DFT results

Compound & Space group & expt. & Theory & Result \\
\hline
CdCu2S2SnTe2 & Fmm2 & - & r²SCAN+rVV10 & formation energy -0.34 eV/atom \\
HfScSn & P4/nmm & - & r2SCAN meta-GGA & shear modulus 39 GPa; Young's modulus 102 GPa \\
As2CaZr & R-3m & - & r2SCAN meta-GGA & density 5.05 g/cm³; energy above competing phases -97 meV/atom; cohesive energy 4.79 eV/atom; states at Fermi level 0.12 per eV per atom \\
Ca2H6Ru & Fm-3m & density = 3.32 g/cm³ (fluorite-type metal lattice) & r2SCAN meta-GGA & density 3.35 g/cm³; energy above competing phases -265 meV/atom; cohesive energy 3.43 eV/atom \\
AlC3Er3 & Pmma & - & r²SCAN+rVV10 & density 7.87 g/cm³; energy above competing phases 8 meV/atom; states at Fermi level 0.27 per eV per atom \\
CrFeMgO4 & Imma & - & r²SCAN+U with the gap of HSE06, with independent particles & film's extinction coefficient k at 365 nm 0.10; film's refractive index n at 365 nm 2.30 \\
orthorhombic tin(II) sulfide(100) surface & Pnma & ionisation energy = 4.71 eV (single crystal, (100) face, XPS valence band edge and secondary electron cutoff) & r²SCAN+rVV10 & ionization potential 4.60 eV \\
HfNbSn & Cmce & - & r2SCAN meta-GGA & volume 20.9 Å³/atom \\